According to r2SCAN+rVV10, Ra₂GaF₇ (C2/m, #12) has a heat of formation of -3.67 eV/atom.
At the r2SCAN+rVV10 level, Ba₃Ca₃TlBi₂ (P6̄2m, #189) shows a maximum local magnetic moment of 0.07 μB, a volume magnetization μ_0M of 0.03 T, a magnitude of the spin polarization at the Fermi level of 94 % and a ferromagnetic stabilization energy relative to the lowest competing magnetic order of 17 meV per magnetic atom.
According to PBE, V₂O₅ (I4₁, #80) has a mass density of 1.71 g cm⁻³, a formation energy ΔE_cp relative to the most competing phases of -49 meV per atom and an E_coh per atom of 6.08 eV/atom. Experimentally, V2O5 (orthorhombic, Pmmn) has a cohesive energy of 3802 kJ/mol (atomization energy at 0 K). Experimentally, V2O5 (rhombic, Pmmn) has a density of 3.357 g/cm³ (291 K).
According to PBE, ScMgPt2 (Fm-3m) has an atomic volume of 17.0 Å3/atom.
According to r²SCAN, HfMn₅Rh₆ (C2/m, #12) has a maximum local magnetic moment of 3.87 μB, a volume magnetization μ_0M of 1.49 T, a magnitude of the spin polarization at the Fermi level of 55 % and a ferromagnetic stabilization energy relative to the lowest competing magnetic order of 12 meV per magnetic atom.
At the r²SCAN level, PuNi₄Cd (F4̄3m, #216) shows an atomic volume of 14.3 Å3/atom.
According to r²SCAN, CsTaWO₆ (Imma, #74) has a calculated band gap of 3.25 eV. Experimentally, CsTaWO6 (defect pyrochlore, Fd-3m) has an optical gap of 3.8 eV (powder, undoped).
According to r²SCAN, Na₃LaBi₂ (P3̄m1, #164) has a calculated band gap of 0.86 eV.
According to r²SCAN, Li₂Sr₄Mg₆N₇ (P3m1, #156) has a mass density of 3.49 g cm⁻³, a formation energy ΔE_cp relative to the most competing phases of 48 meV per atom, an E_coh per atom of 3.61 eV/atom and a density of states at the Fermi energy of 0.07 per eV per atom.
At the PBE0 level, MgMn(HF2)2F2 (P4/mnc) shows an atomic volume of 12.2 Å3/atom.
At the r²SCAN level, AgScB₄S₈ (C2, #5) shows a mass density of 3.20 g cm⁻³ and an E_coh per atom of 4.61 eV/atom.
At the r2SCAN+U, Reuss's bound at 300 K level, LiCoO₂ (Fd3̄m, #227) shows a Reuss-averaged bulk modulus at 300 K from r2SCAN with a Hubbard U correction of 166.2 GPa. As measured, LiCoO2 (R-3m) has a bulk modulus of 149.2 GPa.
At the rev-vdW-DF2 level, H₃SBr (R3m, #160) shows a mass density of 2.52 g cm⁻³ and a formation energy ΔE_cp relative to the most competing phases of -43 meV per atom.
At the r2SCAN+rVV10 level, ordered ZrI₀.₅Br₁.₅ (Pm, #6) shows a calculated direct gap E_g^dir of 0.64 eV.
According to r2SCAN+rVV10, Tl₆InAs₃ (P1̄, #2) (no spin) has a mass density of 9.12 g cm⁻³, an E_coh per atom of 2.64 eV/atom and a density of states at the Fermi energy of 0.094 per eV per atom.
According to r2SCAN+rVV10, h-MgO (P6₃/mmc, #194) has an atomic volume of 10.9 Å3/atom. Experiment gives MgO (Fm-3m) a volume of 9.34 Å³/atom (296 K, diffraction).